At the TASK level, I substituting for Te in Cd$_{2}$Zn$_{2}$S$_{3}$Te in #160 (1 out of 4) shows a calculated largest energy gap near the Fermi level of 1.315 eV and a calculated HOMO-LUMO gap of 0.000 eV.
According to HSE, Bi substituting for Ru in LaRuSbO$_{6}$ in #149 (1 out of 6) has a calculated largest energy gap near the Fermi level of 0.663 eV, a calculated HOMO-LUMO gap of 0.000 eV, a total magnetic moment per cell of 11 μ_B and a highest spin moment of any atom of 1.592 μ_B.
According to RS-DDH, a neutral vacant Se site (site 3 of 7) in In$_{5}$Ga$_{3}$TeSe$_{7}$ in #6 (supercell size: 32 atoms) has a calculated largest energy gap near the Fermi level of 1.106 eV and a calculated HOMO-LUMO gap of 1.106 eV.
At the HSE level, neutral antisite Se on the As sublattice in K$_{3}$BiAs$_{6}$Se$_{12}$ in #147 (supercell size: 44 atoms) shows a calculated largest energy gap near the Fermi level of 1.157 eV and a calculated HOMO-LUMO gap of 0.000 eV.
According to HSE, O substituting for F in Ag$_{8}$SF$_{6}$ in #148 (1 out of 12) has a calculated largest energy gap near the Fermi level of 0.743 eV and a calculated HOMO-LUMO gap of 0.000 eV.
According to MGGAC, Pt substituting for Pd in a sheet of palladium tetrafluoride (1 out of 4) has a calculated largest energy gap near the Fermi level of 0.849 eV and a calculated HOMO-LUMO gap of 0.102 eV.
According to TASK, YAgHfS$_{4}$ in #74 has a calculated largest energy gap near the Fermi level of 1.563 eV and a calculated HOMO-LUMO gap of 1.563 eV.
According to HSE, Cl substituting for Se (next to 1 Ag and 3 Pt) in Pt$_{2}$AgSe$_{4}$ in #10 (1 out of 16) has a calculated largest energy gap near the Fermi level of 0.595 eV and a calculated HOMO-LUMO gap of 0.000 eV.
According to r²SCAN+D3(BJ), Ga$_{16}$BiSe$_{15}$ in #156 (remark: doubtful) has a calculated largest energy gap near the Fermi level of 0.952 eV.
At the rev-vdW-DF2 level, Se substituting for Te (site 1 of 2) in ordered Mg$_{0.5}$Cd$_{0.5}$Te in #26 (3.12% Se doping) shows a calculated largest energy gap near the Fermi level of 1.366 eV and a calculated HOMO-LUMO gap of 1.366 eV.
At the MS-B86bl level, BeZnTe$_{2}$ in #115 shows a calculated largest energy gap near the Fermi level of 1.859 eV and a calculated HOMO-LUMO gap of 1.859 eV.
At the HSE level, monoclinic lanthanum tantalate in #14 shows a calculated largest energy gap near the Fermi level of 5.095 eV and a calculated HOMO-LUMO gap of 5.095 eV.
According to DD-PBE0, Ba2ZnO3 in C2/c has a calculated largest energy gap near the Fermi level of 5.132 eV and a calculated HOMO-LUMO gap of 5.132 eV.
In experiments on SnO2 (phase not stated), the band gap is 3.6 eV (macroscopic bulk). At the SOGGA11-X level, cubic tin dioxide in #205 shows a calculated largest energy gap near the Fermi level of 4.672 eV and a calculated HOMO-LUMO gap of 4.672 eV.
According to HSE, Ba substituting for Y (site 1 of 2) in hexagonal YGaO$_{3}$ in #185 (1 out of 6) has a calculated largest energy gap near the Fermi level of 3.265 eV, a total magnetic moment per cell of 1 μ_B and a highest spin moment of any atom of 0.342 μ_B.
At the HSE06+D3(BJ) level, Al$_{2}$Te$_{2}$ClBr in #8 shows a calculated largest energy gap near the Fermi level of 2.997 eV and a calculated HOMO-LUMO gap of 2.997 eV.
According to HSE, P substituting for S (site 2 of 5) in ordered Mg$_{0.2}$Cd$_{0.8}$S in #8 (1 out of 15) (remark: doubtful) has a calculated largest energy gap near the Fermi level of 1.238 eV and a total magnetic moment per cell of 1 μ_B.
As measured, undoped Ca3SiO (Imma) has a band gap of 0.87 eV (powder, diffuse reflectance). According to B3LYP, S substituting for O in Ca$_{3}$SiO in #74 (12.5% S doping) has a calculated largest energy gap near the Fermi level of 1.329 eV and a calculated HOMO-LUMO gap of 1.329 eV.
In experiments on MgMoO4 (C2/m), the optical gap is 4.97 eV (the energy at which the edge's Urbach tails converge, from 100 to 500 K, by optical absorption, on a single crystal). According to GGA-PBEsol, Pb substituting for Mg in wolframite-type MgMoO4 in P2/c (1 in 4) has a calculated largest energy gap near the Fermi level of 1.563 eV and a calculated HOMO-LUMO gap of 1.563 eV.
In experiments on undoped CaF2 (Fm-3m), the optical gap is 11.11 eV (single crystal, synchrotron normal-incidence reflectance). According to rMS-RPBEl, Ce substituting for Ca in calcium fluoride in #225 (1 out of 8) has a calculated largest energy gap near the Fermi level of 7.285 eV and a calculated HOMO-LUMO gap of 0.000 eV.
At the HISS level, SnGe2N4 in I-42d shows a calculated largest energy gap near the Fermi level of 3.657 eV and a calculated HOMO-LUMO gap of 3.657 eV.
According to N12, the neutral H self-interstitial in KHBr$_{2}$ in #194 (supercell size: 32 atoms) has a calculated largest energy gap near the Fermi level of 3.807 eV and a calculated HOMO-LUMO gap of 0.000 eV.
According to DD-r²SCANH, Ta substituting for Nb in ZrNb$_{3}$O$_{6}$ in #148 (1 out of 12) has a calculated largest energy gap near the Fermi level of 2.254 eV and a calculated HOMO-LUMO gap of 2.254 eV.
At the HISS level, Mg substituting for Ca in calcium hexafluoroplatinate in #148 (1 out of 4) (remark: doubtful: it relaxed to a cell whose proportions differ from the given one's by over 8%) shows a calculated largest energy gap near the Fermi level of 5.553 eV and a calculated HOMO-LUMO gap of 5.553 eV.